Computed values

| compound | space group | case | functional | remark | result | lab value |
|---|---|---|---|---|---|---|
| MoSe2 | - | sheet, +0.5% uniaxial strain along a shortest lattice vector | DFT (PBEsol) | - | strain energy Es 0.244 meV/atom; in-plane uniaxial stress (+ tensile, − compressive) 0.553 N/m | - |
| monoclinic Cr1 Li6 O8 Si1 | Pm | - | DFT (PBE) | doubtful | cell volume per atom 10.6 Å³/atom | - |
| monoclinic Pb5 Se2 Te3 | C2/m | +0.5% biaxial strain in the (001) plane | DFT-LDA | doubtful: the gap is so narrow that the bands may be inverted | harmonic mean of the directional hole effective masses 0.076 m_e | - |
| tetragonal titanium oxydifluoride | P4/mmm | at 3 GPa | TPSS | - | calculated band gap Eg 2.48 eV | TiOF2 (cubic, Pm-3m) at ambient pressure: band gap = 2.97 eV (powder, UV-Vis diffuse reflectance) |
| MgZnO2 | P3m1 | +1% biaxial strain in the (0001) plane | DFT (PBE) | - | electron band mass 0.26 m_e | - |
| monoclinic S1 Se3 Sn4 | Pm | - | GW (G₀W₀@PBE) | - | calculated smallest direct gap 1.100 eV | S1 Se3 Sn4 (alloy, Pnma): band gap = 0.99 eV (77 K) |
| LiGaSSe | - | sheet, on the lattice of InGaSSe | r²SCAN+D3(BJ) | doubtful | ionisation energy 3.61 eV | - |
| InGaSb2 | P3m1 | -1% biaxial strain in the (0001) plane | PBE+D3 | - | cell volume per atom 32.0 Å³/atom | - |
| HfW | Pm-3m | - | LDA (VWN) | - | density of states within about 0.2 eV of the Fermi energy 1.532 states/eV per atom; Fermi-surface average of vF 5.135 10⁵ m/s | - |
| rhombohedral zinc telluride | R3m | - | DFT (PBEsol) | - | cell volume per atom 27.9 Å³/atom | ZnTe (F-43m): volume = 28.08 Å³/atom (diffraction) |
| trigonal platinum(IV) sulfide | P-3m1 | - | PBE+D3(BJ) | - | cell volume per atom 17.3 Å³/atom | volume = 18.26 Å³/atom (diffraction) |
| rhombohedral copper gallium ditelluride | R3m | - | DFT (PBEsol) | - | density of states within about 0.2 eV of the Fermi energy 0.181 states/eV per atom; Fermi-surface average of vF 4.301 10⁵ m/s; G_Hill 19.88 GPa; aggregate Young's modulus Y (VRH) 53.17 GPa; E − E(I-42d) 50.13 meV/atom; Poisson's ratio from the Hill-averaged bulk and shear moduli 0.337 | CuGaTe2 (chalcopyrite, I-42d): Young's modulus = 60.4 GPa (ultrasound) |